DFT results

Calculations on magnesium-doped AlAs containing 40 mol% AlSb, with a dopant concentration of 10^18 cm⁻³, after growth in 10^−3 bar of hydrogen at 520 °C and anion share 0.5 followed by annealing at 350 °C with our DFT code (r2SCAN) yield a log₁₀(p/cm⁻³) of 17.86, an acceptor ionization energy of 0.0500 eV and a μ − μ_sat of -0.0405 eV.
With r2SCAN, we obtain for Ca2ScNbO6 (R3) a formation enthalpy of -3.4 eV per atom.
With r2SCAN, we obtain for ZrTiO2 (P-6) an average volume per atom of 11 Å³ per atom.
Calculations on Ca8H (Fm-3m) with r2SCAN yield an average volume per atom of 37 Å³ per atom.
With r2SCAN+rVV10, we obtain for KTlO (C2/m) a formation enthalpy of -1.1 eV per atom.
With PBE0, we obtain for CsCaZrF7 (Cmcm) a calculated VBM–CBM gap of 9.2 eV.
With PBE, we obtain for a surface with H–Si(NH)–O–Si–F dimers subjected to +0.5% strain a strain plus steric repulsion energy of 0.81 eV per dimer and an IE of 5.16 eV.
Calculations on Pt4Pb2Si (I4/mmm) with r2SCAN yield an average volume per atom of 21 Å³ per atom.
Calculations on LaAl2Ge2 (P-3m1) with r2SCAN yield a calculated VBM–CBM gap of 0.0 eV. Experiment gives LaAl2Ge2 (P-3m1) a band gap of 0 eV (a metal, no gap).
Calculations on PdGe2Te4(0001) (R-3m) with r2SCAN yield a surface formation energy of 0.1 J m⁻².
Calculations on TiSn2O4 (P42/mbc) with r2SCAN yield a mass density of 5.38 g/cm³, a decomposition energy ΔEd (compound minus competing phases) of 22 meV per atom and an E_coh of 5.43 eV per atom.
Calculations on double perovskite LiLa2NbO6 with r2SCAN yield a net spin moment of 0.0 μB/atom.
With PBE, we obtain for L12 PdCu3 an average volume per atom of 13 Å³ per atom. As measured, it has a volume of 12.56 Å³/atom (diffraction).
With HSE06, we obtain for Na3OI (Pm-3m) a calculated VBM–CBM gap of 3.6 eV.
With HSE06+D3, we obtain for grossular (Ca3Al2Si3O12) a net spin moment of 0.0 μB/atom.
With r2SCAN, we obtain for the (0001) surface of Ga3AsTe2 (P63/mcm) a work function φ of 5.3 eV.
Calculations on TaGa4(1 1 0) (Im-3m) (alternative slab cut) with r2SCAN yield a surface formation energy of 1.0 J m⁻².
With r2SCAN+rVV10, we obtain for K2Ag2Ca3Br10 (C2/m) an average volume per atom of 30 Å³ per atom.
Calculations on LuHSe (P4/nmm) with r2SCAN+rVV10 yield a net spin moment of 0.0 μB/atom.
Calculations on TaPt(1 1 1) (Cmcm) with PBE yield a work function φ of 4.6 eV.
With r2SCAN, we obtain for PrCoSi2 (Cmcm) a mass density of 6.11 g/cm³, a decomposition energy ΔEd (compound minus competing phases) of 17 meV per atom and a DOS at the Fermi level of 0.49 per eV per atom.
Calculations on Ba4ZnO2N2(1 1 0) (I4/mmm) with r2SCAN+rVV10 yield a VBM depth below vacuum (semi-local functional) of 2.50 eV and a depth of the conduction band minimum below the vacuum level in semilocal DFT of 1.85 eV.
With our DFT code (r2SCAN), we obtain for GaAs containing 10^19.3 Zn atoms/cm³, grown at 480 °C and anion richness 0.7 (0 = anion-poor, 1 = anion-rich) (remark: an upper limit) a common logarithm of the compensating charge per cubic centimetre of 12.
Calculations on NbMoO2(PO4)2 (P4) with r2SCAN (remark: the magnetic order is undecided) yield a net spin moment of 0.1 μB/atom.
Calculations on the (20-1) surface of Be3Ga7AlI16 (P1) (against: Si) with r2SCAN+rVV10 yield a VBM depth below vacuum (semi-local functional) of 5.61 eV and a depth of the conduction band minimum below the vacuum level in semilocal DFT of 3.10 eV.
Calculations on CsCuAu2S2 (C2/m) with r2SCAN+rVV10 yield an average volume per atom of 27 Å³ per atom.
Calculations on Ir2Si (Pnma) (compare: mixture) with RPBE yield an Eg (RPBE) of 0.00 eV.
With VASP (PBEsol with hybrid band edges), we obtain for Si grown at 1200 °C and doped with Ga to 10^19.85 cm⁻³ (remark: in holes, at the solubility limit) a log10 of the maximum achievable doping in cm⁻³ of 20.04.
With G0W0 from r2SCAN, we obtain for orthorhombic calcium zirconium oxide a minimum direct gap from r²SCAN-based G₀W₀ of 6.27 eV and a direct QP gap minus fundamental QP gap (G_0W_0 from r2SCAN) of 0.00 eV.
Calculations on YAlSi2 (P-3m1) with r2SCAN yield a net spin moment of 0.0 μB/atom.
With r2SCAN, we obtain for Na2Sc2Si3O10 (P-1) an average volume per atom of 12 Å³ per atom.
Calculations on cadmium-doped GaAs containing 50 mol% GaSb, with a dopant concentration of 10^18.43 cm⁻³, grown at 500 °C and anion share 0.3 with VASP (PBEsol with hybrid band edges) yield a log₁₀(p/cm⁻³) of 18.43, a common logarithm of the compensating charge per cubic centimetre of 12.5, a log10 of the solubility limit in cm⁻³ of 18.23 and a μ − μ_sat of 0.0627 eV.